DFT results

In1 Pd3 Se2 Sn1 (#166) was studied in PET-OMat-S (machine-learned potential), where its lowest optical phonon frequency at Γ (imaginary shown as negative) equals 36.91 1/cm. Ga3Al2N4P (R3m) (+0.5% biaxial strain in the (10-10) plane) was studied in HSE12, where its E(ε) − E(0) equals 0.662 meV per atom and its mean biaxial stress (tension positive) equals 1.749 GPa. ordered Mg0.5Hg0.25Zn0.25Te (#160) was studied in PBEsol, where its electron band mass equals 0.07 m_e. Within QSGW, cubic perovskite RbCaBr3 is found to have a calculated band gap of 7.49 eV. Within r2SCAN, In3 S4 Ta1 (#217) (remark: without LO-TO splitting) is found to have a maximum zone-center phonon frequency (no LO-TO splitting) of 431 1/cm. Within PET-OMat-S (machine-learned potential), hexagonal Gd2O3 is found to have a lowest optical phonon frequency at Γ (imaginary shown as negative) of 97.54 1/cm. Within r2SCAN, Ag4 Hf1 Mg1 (#65) (at a pressure of 3 GPa) is found to have a lowest optical phonon frequency at Γ (imaginary shown as negative) of 30.97 1/cm. C1 Hf1 Sn1 Zr1 (#186) was studied in PBEsol (remark: without LO-TO splitting), where its maximum zone-center phonon frequency (no LO-TO splitting) equals 586 1/cm. Within PBEsol, Mg2ScZn (P4mm) is found to have a bulk modulus K of 51 GPa. Ca1 Ir2 Zr1 (#123) was studied in PBEsol, where its ρ0λ along c equals 11.26 10⁻¹⁶ Ω m², its ν (Hill average) equals 0.312, its polycrystalline longitudinal elastic wave velocity vl equals 4.202 km s⁻¹, its polycrystalline shear wave velocity equals 2.194 km s⁻¹ and its Debye temperature from elastic wave velocities equals 276.9 K. Within SG4, Hf1 Mo1 Ta1 W1 (#35) is found to have an electronic density of states near the Fermi level (within about 0.2 eV) of 0.994 states/eV per atom, a ⟨vF⟩ of 4.377 10⁵ m/s, a Drude ħω_p (rms average over x, y and z) of 6.761 eV and an orientation-averaged ρλ product of 6.653 10⁻¹⁶ Ω m². P5 Ta3 (#63) (+3% (010) biaxial strain, out-of-plane dimension fixed) was studied in vdW-DF-cx, where its calculated band gap equals 0.00 eV. Mg2 S3 Te3 Zn4 (#156) was studied in LAK, where its calculated band gap equals 1.13 eV. Within r2SCAN, Ag2 Cu1 Ge1 Te4 (#121) (remark: without LO-TO splitting) is found to have a maximum zone-center phonon frequency (no LO-TO splitting) of 206 1/cm. Within r²SCAN+D4, Ba1 F6 Si1 (#225) is found to have a lowest optical phonon frequency at Γ (imaginary shown as negative) of -37.06 1/cm, an average high-frequency dielectric constant of 1.751, a mean long-wavelength refractive index of 1.323 and a birefringence (ne − no) of 0.000. K1 Se4 Te1 Tl1 (#8) (+1.6% isotropic strain within the (001) plane) was studied in PBEsol, where its lowest optical phonon frequency at Γ (imaginary shown as negative) equals 33.17 1/cm. Ru4 Ti1 V3 (#123) was studied in HSEsol, where its electronic density of states near the Fermi level (within about 0.2 eV) equals 0.827 states/eV per atom. Within r2SCAN, Ni3 Sn4 (#12) (under +3.6% shear between [010] and [100]) is found to have a lowest optical phonon frequency at Γ (imaginary shown as negative) of 96.57 1/cm. Within PBEsol, ordered Ga0.5Al0.5Sb (#156) (uniaxial strain ε = +2% along [0001]) is found to have a calculated minimum direct energy gap of 0.159 eV. WZ InAs was studied in r2SCAN (remark: without LO-TO splitting), where its maximum zone-center phonon frequency (no LO-TO splitting) equals 212 1/cm. In experiments on InAs (P63mc), the highest zone-centre phonon is 217.2 cm⁻¹ (nanostructure, 78 K, Raman scattering). Hg1 Se4 Si1 Tl2 (#121) (+1.5% isotropic strain within the (100) plane) was studied in HSE06 (remark: without LO-TO splitting), where its maximum zone-center phonon frequency (no LO-TO splitting) equals 408 1/cm. Within AM05, CsAlSi (P-6m2) is found to have a calculated band gap of 0.17 eV. Nb1 S1 (#187) (-1% isotropic strain within the (10-10) plane) was studied in SevenNet-0 (machine-learned potential), where its E(ε) − E(0) equals 3.272 meV per atom and its mean biaxial stress (tension positive) equals -3.270 GPa. Ba2 Bi1 Na2 Sb1 (#115) was studied in PBE0, where its atomic volume equals 42.2 Å^3/atom. Hg1 K1 P1 Sr1 (#216) was studied in r2SCAN, where its lowest optical phonon frequency at Γ (imaginary shown as negative) equals 70.89 1/cm, its average lattice thermal conductivity at room temperature equals 0.651 W/m-K and its lattice thermal conductivity (κxx + κyy + κzz)/3 at room temperature with one isotope per element equals 0.652 W/m-K. Within r²SCAN+D3(BJ), Nb3 Se10 V1 (#6) is found to have an electronic density of states near the Fermi level (within about 0.4 eV) of 0.186 states/eV per atom. Within LDA+U, NiO (R-3m) is found to have an atomic volume of 8.2 Å^3/atom. As measured, NiO (Fm-3m) has a volume of 9.08 Å³/atom (diffraction). Within PBEsol, Cs1 I3 Zn1 (#36) (remark: doubtful: it relaxed to a cell whose proportions differ from the given one's by over 8%) is found to have an atomic volume of 42.2 Å^3/atom. Within PET-MAD-S 1.6 (machine-learned potential), Cd6Se3TeS2 (P31m) is found to have an E_form of -0.75 eV/atom. ordered HgGeP1.5Sb0.5 (#5) was studied in PBEsol, where its lowest optical phonon frequency at Γ (imaginary shown as negative) equals 31.37 1/cm. Within PBEsol, Co1 Mo1 N2 (#194) (remark: without LO-TO splitting) is found to have a maximum zone-center phonon frequency (no LO-TO splitting) of 655 1/cm. Within rVV10, C1 Se2 (#64) (at a pressure of 6 GPa) is found to have an atomic volume of 21.2 Å^3/atom.